formula; symmetry; system; expt.; theory; remark; result
LaEuP2O8; I-4m2; ε_biax = +2% in the (110) plane; -; DFT (PBEsol); -; average volume per atom 13 A^3/atom
MgAg2SiS4; P1; -; -; optB88-vdW; -; theoretical band gap 1.2 eV
GdRuAl3; Pm-3m; -; -; PBE+U; -; largest atomic spin magnetic moment 6.930 μ_B
MoSSe; P-3m1; -; -; PBE+D3(BJ); -; "unit cell dimension a 3.212 Å; lattice constant c 12.41 Å; density ρ 6.200 g cm⁻³; mean nearest-neighbour (NN) spacing 2.444 Å; minimum first-shell distance around Mo 2.405 Å; maximum distance from Mo to its first-shell neighbors 2.523 Å"
HfSiC2; P3m1; -; -; HSE03; -; theoretical band gap 1.1 eV
Ir2Co3AgAl6; P-3m1; -; -; DFT (PBE); -; "density ρ 8.733 g cm⁻³; mean nearest-neighbour (NN) spacing 2.536 Å; unit cell dimension a 4.195 Å; lattice constant c 10.37 Å; average distance from the Ir site to its 8 nearest neighbors 2.559 Å"
InGaN2; P3m1; -; In0.5Ga0.5N (alloy, wurtzite, P63mc): band gap = 1.75 eV (film, 295 K, optical absorption); hybrid DFT (HSE06); -; theoretical band gap 1.2 eV
Ti4Pd7Ge6; Im-3m; -; -; PET-OMat-S (machine-learned potential); -; E_f -0.5 eV atom⁻¹
InGaAl2O6; Cm; +1.5% biaxial strain in the (100) plane; -; DFT (PBEsol); -; "unit cell dimension a 12.26 Å; b lattice parameter 3.133 Å; lattice constant c 5.931 Å; density ρ 5.012 g cm⁻³; mean nearest-neighbour (NN) spacing 1.839 Å; minimum first-shell distance around Al 1.760 Å"
Ba2ZrSnO6; P4/mmm; P4/mmm order with 33% unlike pairs; BaZr0.5Sn0.5O3 (alloy, Pm-3m): band gap = 4.2 eV (UV-vis diffuse reflectance at room temperature); HSE03; -; theoretical band gap 3.3 eV
LaAg2; P6/mmm; -; -; DFT-LDA; -; "electronic DOS in a window of about ±0.2 eV centered on the Fermi energy 0.884 states/eV per atom; average v_F 4.065 10⁵ m/s"
ScBa2NbO6; P4/mmm; -; -; DFT (PBEsol); doubtful; hole effective mass (harmonic mean over directions) 1.545 m_0